Calculated properties

| Compound | Symmetry | Case | Method | Remark | Result | lab value |
|---|---|---|---|---|---|---|
| Ti2CuAl | Pmmm | (110) surface, 4.7 Å film | GGA-PBE | - | density of states within about 0.2 eV of the Fermi level 1.371 states/eV per atom | - |
| Cd$_5$S$_2$Se$_2$Te | I$\bar{4}$m2 | (100) surface plane, t$_{film}$ = 6.5 Å | GGA-PBEsol | - | electron affinity 4.11 eV | - |
| Si$_2$CGe | P3m1 | (11$\bar{2}$0) surface plane, t$_{film}$ = 5.1 Å | GGA-PBEsol | - | surface energy 0.73 J/m2 | - |
| WMoGeSi3 | Amm2 | - | GGA-PBE | - | density of states within about 0.4 eV of the Fermi level 0.167 states/eV per atom | - |
| ordered Sn$_{0.1875}$Si$_{0.1875}$Ge$_{0.625}$ | Imm2 | - | PET-OMat-S (machine-learned potential) | - | bulk modulus 54 GPa | - |
| chalcopyrite MgSiN$_2$ | - | (110) surface plane, t$_{film}$ = 6.5 Å | GGA-PBE | - | surface energy 2.00 J/m2 | - |
| Mg$_2$PCl | P3m1 | (11$\bar{2}$0) surface plane, t$_{film}$ = 9.9 Å | HSE06@PBE | - | calculated smallest direct gap 2.281 eV | - |
| 2H-WS$_2$ | P6$_3$/mmc | N incorporated on the S sublattice, 6.25% N doping, +3% biaxial strain in the (0001) plane | PBE+D3(BJ) | - | lattice constant a 3.248 Å; lattice constant c 11.95 Å; mean distance from the doped site to its 3 nearest neighbours 2.033 Å; change in volume per atom -0.573 % | - |
| HfTaNbC$_3$ | P3m1 | Ti incorporated on the Hf sublattice, sublattice concentration 1/4 | GGA-PBE | - | lattice constant a 3.190 Å; lattice constant c 7.811 Å; mean distance from the doped site to its 6 nearest neighbours 2.246 Å; change in volume per atom -1.438 % | - |
| Ga$_8$Te$_3$SeS$_4$ | - | ultrathin sheet | r²SCAN | - | energy of formation -0.60 eV/atom | - |
| HfPt3S3Se5 | Pm | sheet, 1 layer | DFT-LDA | doubtful | ionization energy 5.46 eV | - |
| Ga2AlP2As | Cm | - | GGA-PBEsol | - | hole mass (harmonic mean over directions) 0.216 m_e; shear modulus (Hill average) 47.40 GPa; Young's modulus (Hill average) 118.8 GPa | - |
| AgInTeSe | Pmm2 | - | MACE-MPA-0 (machine-learned potential) | - | elastic Debye temperature 152.8 K | - |
| Ta$_4$C$_3$Si | P6$_3$/mmc | - | r²SCAN | - | density of states within about 0.4 eV of the Fermi level 0.346 states/eV per atom | - |
| PbSi$_5$C$_6$ | Cm | Ge incorporated on the Si sublattice (site 3 of 5), sublattice concentration 1/10 | PET-OMat-S (machine-learned potential) | - | substitution energy 1.02 eV | - |
| Ga$_2$NAs | R3m | (11$\bar{2}$0) surface plane, t$_{film}$ = 3.6 Å | PBE+D3(BJ) | doubtful: it includes the strain energy of another functional's geometry | surface energy 0.51 J/m2 | - |
| SnSSe | C2/m | ultrathin sheet, 1-layer slab | r2SCAN+D3(BJ) | - | ionization energy 6.44 eV | - |
| B$_3$NP$_2$ | Imm2 | (100) surface plane, t$_{film}$ = 7.5 Å | SCAN | doubtful: it includes the strain energy of another functional's geometry | surface energy 1.25 J/m2 | - |
| InGaZnO$_4$ | R3m | - | r2SCAN+rVV10 | - | volume 11.6 Å³/atom | - |
| TaW2Mo | Cmm2 | (010) surface, 9.0 Å film | r²SCAN | - | calculated band gap 0.00 eV | - |
| B2 KCl | Pm$\bar{3}$m | (110) surface plane, t$_{film}$ = 7.9 Å | r²SCAN | - | electron affinity 0.80 eV | KCl (Fm-3m): electron affinity 0.4 eV |
| Al2PAs | Cm | (010) surface, 7.9 Å film | PBE+D3 | - | calculated band gap 1.28 eV | - |
| Ti2Ag | I4/mmm | (001) surface, 11.9 Å film | DFT-LDA | - | surface energy 3.06 J/m2 | - |
| ordered Ge$_{0.5}$Si$_{0.5}$O$_2$ | Cmmm | (010) surface plane, t$_{film}$ = 9.2 Å | PBEsol+D3(BJ) | - | ionization energy 7.55 eV | - |
| orthorhombic ZnSb | Pbca | Te substituting for Sb, 1 in 16 | GGA-PBEsol | - | substitution energy 0.19 eV | - |
| face-centered cubic Ag | - | - | PET-OMAD-S (machine-learned potential) | - | volume 16.6 Å³/atom | volume 16.87 Å³/atom (diffraction) |
| ordered Ge$_{0.25}$Si$_{0.75}$O$_2$ | Cmmm | N incorporated on the O sublattice (site 3 of 3), N doping level: 12.5% | HSE06@PBE | - | calculated gap between filled and empty levels 2.791 eV; net spin moment of the cell 1 μB; largest spin moment on one atom 0.299 μB | - |
| NbPS | Immm | - | r²SCAN | - | density of states within about 0.4 eV of the Fermi level 0.445 states/eV per atom | - |
| Zr$_2$N | P4$_2$/mnm | (001) surface plane, t$_{film}$ = 6.6 Å | GGA-PBEsol | - | density of states within about 0.2 eV of the Fermi level 0.940 states/eV per atom | - |
| ordered Hg$_{0.5}$Mg$_{0.5}$Te | R3m | (11$\bar{2}$0) surface plane, t$_{film}$ = 6.9 Å | GGA-PBEsol | - | electron affinity 3.96 eV | - |
| ordered Ta$_{0.5}$Nb$_{0.5}$C | P4/mmm | - | MACE-MPA-0 (machine-learned potential) | - | volume 11.3 Å³/atom | - |
| SnSi9C2 | Cm | neutral C vacancy (next to 4 Si), 36-atom cell | GGA-PBEsol | - | mean outward shift of the defect site's first shell of neighbours -0.192 Å; largest shift of a host atom 1.397 Å | - |